Computed values

Within r2SCAN shifted to the HSE06 gap, Gd$_{2}$GaSbO$_{7}$ [No. 74] is found to have a refractive index at 589 nm (along a) of 2.05, a refractive index at 589 nm (along b) of 2.02 and a refractive index at 589 nm (along c) of 2.03.
Within r2SCAN shifted to the HSE06 gap, molybdomenite (PbSeO$_{3}$) is found to have a refractive index at 589 nm (at 20° from c) of 2.09, a refractive index at 589 nm (along b) of 2.15 and a refractive index at 589 nm (at 36° from a) of 2.21. Measurements on it find a refractive index of 2.14 (mineral optics).
Within r2SCAN+rVV10 shifted to the HSE06 gap, Cs$_{3}$TcN$_{3}$ [No. 12] is found to have a refractive index at 589 nm (at 25° from c) of 2.20, a refractive index at 589 nm (along b) of 2.51 and a refractive index at 589 nm (at 40° from a) of 2.84.
Within r2SCAN+U shifted to the HSE06 gap, HoCoB$_{5}$O$_{10}$ [No. 14] is found to have a refractive index at 589 nm (at 13° from a) of 1.74, a refractive index at 589 nm (along b) of 1.77 and a refractive index at 589 nm (at 53° from c) of 1.78.
Within r2SCAN shifted to the HSE06 gap, BaGa$_{2}$(P$_{2}$O$_{7}$)$_{2}$ [No. 2] is found to have a refractive index at 589 nm (at 34° from c) of 1.62, a refractive index at 589 nm (at 35° from b) of 1.63 and a refractive index at 589 nm (at 48° from a) of 1.64.
RbAu$_{2}$As [No. 63] was studied in r2SCAN+rVV10 shifted to the HSE06 gap, where its refractive index at 589 nm (along a) equals 4.59, its refractive index at 589 nm (along b) equals 2.76 and its refractive index at 589 nm (along c) equals 2.98.
monoclinic URb3Cl7 [Cm] was studied in r2SCAN+U shifted to the HSE06 gap, where its refractive index at 589 nm (along a) equals 1.63, its refractive index at 589 nm (perpendicular to the ab plane) equals 1.66 and its refractive index at 589 nm (along b) equals 1.66.
Within r2SCAN+rVV10 shifted to the HSE06 gap, TaPCl$_{10}$ [No. 2] is found to have a refractive index at 589 nm (at 20° from b) of 1.96, a refractive index at 589 nm (at 40° from a) of 1.97 and a refractive index at 589 nm (at 20° from c) of 1.98.
Within r2SCAN+rVV10 shifted to the HSE06 gap, SrInAs [P3m1] is found to have a refractive index at 589 nm (across c) of 4.65 and a refractive index at 589 nm (along c) of 4.21.
K2Ac2US6 [C2/m] was studied in r2SCAN+rVV10 shifted to the HSE06 gap, where its refractive index at 589 nm (perpendicular to the ab plane) equals 1.94, its refractive index at 589 nm (along a) equals 2.11 and its refractive index at 589 nm (along b) equals 2.11.
La2P4O13 [C2221] was studied in r2SCAN shifted to the HSE06 gap, where its refractive index at 589 nm (along a) equals 1.58, its refractive index at 589 nm (along b) equals 1.60 and its refractive index at 589 nm (along c) equals 1.61.
NaLiCaBr$_{4}$ [No. 74] was studied in r2SCAN+rVV10 shifted to the HSE06 gap, where its refractive index at 589 nm (along a) equals 1.74, its refractive index at 589 nm (along b) equals 1.75 and its refractive index at 589 nm (along c) equals 1.75.
Within r2SCAN shifted to the HSE06 gap, Na$_{4}$Ce$_{3}$NpS$_{8}$ [No. 166] is found to have a refractive index at 589 nm (across c) of 2.62 and a refractive index at 589 nm (along c) of 2.19.
Within r2SCAN+rVV10 shifted to the HSE06 gap, AlSeI [No. 29] is found to have a refractive index at 589 nm (along a) of 2.20, a refractive index at 589 nm (along b) of 2.30 and a refractive index at 589 nm (along c) of 2.25.
C11H7ClO3 [P-1] was studied in r2SCAN+rVV10 shifted to the HSE06 gap, where its refractive index at 589 nm (at 34° from a) equals 1.54, its refractive index at 589 nm (at 35° from c) equals 1.98 and its refractive index at 589 nm (at 24° from b) equals 2.37.
Ca$_{4}$Cu$_{5}$O$_{10}$ [No. 67] was studied in r2SCAN shifted to the HSE06 gap, where its refractive index at 589 nm (along a) equals 2.50, its refractive index at 589 nm (along b) equals 2.87 and its refractive index at 589 nm (along c) equals 1.86.